Within DFT-PBEsol, PtPdGa<sub>2</sub> in P4/mmm (at the lattice parameters of PtNiGa<sub>2</sub>) is found to have an average DOS within approximately ±0.2 eV of the Fermi level of 0.345 states/eV per atom and a mean Fermi velocity ⟨v<sub>F</sub>⟩ of 8.315 10⁵ m/s.
Within DFT-r2SCAN, Ba<sub>3</sub>Zr<sub>2</sub>TiO<sub>9</sub> in P4/mmm is found to have an atomic volume of 14.2 Å3/atom.
Experimentally, unstrained H2O (ice, P63/mmc) has an optical gap of 7.4 eV (ultraviolet absorption edge). Within HSE06@PBE, ice VIII (dihydrogen monoxide) (-1% (001) biaxial strain) is found to have a calculated minimum direct band gap of 7.584 eV.
Measurements on C (diamond, Fd-3m) find a hole mass of 1.1 m_e (single crystal, effective mass from Hall data, natural p-type, Hall measurements). Within rSCAN, lonsdaleite (carbon) (-2% (0001) biaxial strain) is found to have a hole effective mass m<sub>h</sub>* harmonically averaged over directions of 0.425 m₀, an E(ε) − E(0) of 22.36 meV per atom and a mean in-plane stress σ<sub>∥</sub> (positive = tensile) of -29.86 GPa.
Within WC, a nanosheet of vanadium(IV) sulfide (at the lattice parameters of VSe<sub>2</sub>) is found to have a spin polarization around the Fermi energy of 3.81 %.
As measured, TiO2 (Pbca) has a band gap of 3.2 eV (brookite, approximate). brookite (titania) was studied in TPSS, where its calculated minimum direct band gap equals 2.452 eV.
In experiments on BaTiO3 (Pm-3m), the volume is 13.61 Å³/atom (diffraction). Within WC, cubic BaTiO3 in Pm-3m is found to have an atomic volume of 12.6 Å3/atom.
In the lab, unstrained MnCr2O4 (phase not stated) shows a saturation moment per atom of 0.171 μB (4.2 K, measured at 10 kOe). MnCr2O4 in F-43m (-1% biaxial strain in the (001) plane) was studied in DFT-PBEsol, where its net spin moment equals 0.86 Bohr magnetons per atom.
A sheet of GaN was studied in PET-MAD-S 1.6+D3(BJ) (machine-learned potential), where its mean 2D Young's modulus equals 117.5 N/m.
Within DFT-PBE, HfZrTi<sub>2</sub>Se<sub>8</sub> in Pm (remark: doubtful: it includes the strain energy of another functional's geometry) is found to have an E<sub>form</sub> of -1.10 eV per atom.
Within PET-OMAD-S (machine-learned potential), LiPtCdGa in F-43m is found to have a lowest zone-center optical phonon frequency (negative if imaginary) of 123.2 cm⁻¹.
Hg<sub>5</sub>S<sub>3</sub>SeTe in Imm2 was studied in HSE03, where its calculated VBM–CBM gap equals 0.00 eV.